crystal & symmetry & case & method & remark & calculated energy gap [eV] & observed \\
\hline
Hf4ZrS5Se5 & P3m1 & - & rVV10 & - & 0.29 & - \\
MgCdHg2Se4 & Cm & - & M06-HF & - & 5.57 & - \\
InSH & P$\bar{6}$m2, No. 187 & in the LaSH lattice & WC & - & 0.00 & - \\
Ga$_{2}$Cd$_{2}$O$_{5}$ & R3m, No. 160 & - & DFT-HSE06 & - & 1.47 & - \\
Cs$_{2}$ZrF$_{6}$ (cesium hexafluorozirconate) & P$\bar{3}$m1, No. 164 & - & revPBE0+SOC & - & 10.02 & - \\
GaTiSc$_{2}$ & P4/mmm, No. 123 & - & DFT-HSE06 & - & 0.00 & - \\
YMg$_{5}$ & Cmmm, No. 65 & sheared by +1.2% between the [001] and [100] axes & revTPSS & - & 0.00 & - \\
LaSi$_{2}$NbO$_{8}$ & I$\bar{4}$, No. 82 & - & DSH+SOC & - & 4.87 & - \\
ZnMg$_{2}$N$_{2}$ & I4/mmm, No. 139 & ε$_{biax}$ = -3.6% in the (100) plane & DFT (LDA) & - & 0.00 & - \\
PbSi$_{3}$ & P3m1, No. 156 & in the SnSi$_{3}$ lattice & DFT-HSE06 & - & 0.00 & - \\
ordered Ca$_{3}$In$_{0.5}$Ga$_{0.5}$O & Fm$\bar{3}$m, No. 225 & - & DFT (LDA) & - & 0.00 & - \\
InSc$_{2}$YN & P4/mmm, No. 123 & - & DFT-HSE06 & - & 0.00 & - \\
Y$_{2}$CaSbN & P4/mmm, No. 123 & - & HISS+SOC & - & 0.00 & - \\
HgTe (mercury telluride) & F$\bar{4}$3m, No. 216 & - & M06-SX & - & 0.19 & band gap = 0.0 eV (zincblende, 298 K, zero-gap, direct) \\
W$_{3}$Mg$_{2}$O$_{8}$ & P6$_{3}$mc, No. 186 & - & DFT-HSE06 & doubtful: the cells may differ in a second way, such as a distortion that only some of them made, so their differences needn't come from the stated change & 2.09 & - \\
Cu$_{2}$BeGeTe$_{4}$ & I$\bar{4}$2m, No. 121 & - & DFT-PBEsol & - & 0.00 & - \\
PtHf$_{2}$Se$_{4}$Te$_{2}$ & Cm, No. 8 & - & rMGGAC & - & 0.60 & - \\
GaCaN & P4/nmm, No. 129 & - & HSE12s & - & 0.00 & - \\
wurtzite beryllium oxide & - & under uniaxial strain of +1.2% in the [1$\bar{1}$00] direction & revM11 & - & 15.61 & unstrained BeO (wurtzite, P63mc): band gap = 10.6 eV \\
NaIrSe2 & P-3m1 & - & DSH & - & 1.96 & - \\
Ti$_{3}$Si & Pm$\bar{3}$m, No. 221 & - & DFT-HSE06 & - & 0.00 & - \\
MnRh & Pmma & - & DFT-HSE06 & not the ground state; doubtful & 0.00 & - \\
C15 Ni$_{2}$Zr & - & - & vdW-DF-cx & - & 0.00 & - \\
MnP-type rhodium monoarsenide & - & - & HISS+SOC & - & 0.00 & band gap = 0 eV (B31, a metal, no gap) \\
SnP$_{3}$ (tin triphosphide) & Pmm2, No. 25 & - & vdW-DF3-opt2 & - & 0.00 & - \\
Ca$_{2}$LiSbO & P4/mmm, No. 123 & - & r²SCAN+D3(BJ) & - & 0.57 & - \\
CdHfN2 & P3m1 & - & HISS & - & 2.95 & - \\
MgCaNa$_{2}$As$_{2}$ & P$\bar{4}$m2, No. 115 & - & TPSSh & - & 1.63 & - \\
Pb$_{3}$Si$_{2}$Ge & Cm, No. 8 & - & DFT-HSE06 & - & 0.00 & - \\
Mg$_{2}$Sr$_{2}$BaO$_{5}$ & C2/m, No. 12 & - & WC & - & 3.05 & - \\
YLaMg$_{4}$ & F$\bar{4}$3m, No. 216 & (110) in-plane biaxial strain of -4.5%, no out-of-plane cell relaxation & DFT-HSE06 & - & 0.00 & - \\
ZnN & F$\bar{4}$3m, No. 216 & - & DFT-HSE06 & - & 0.00 & - \\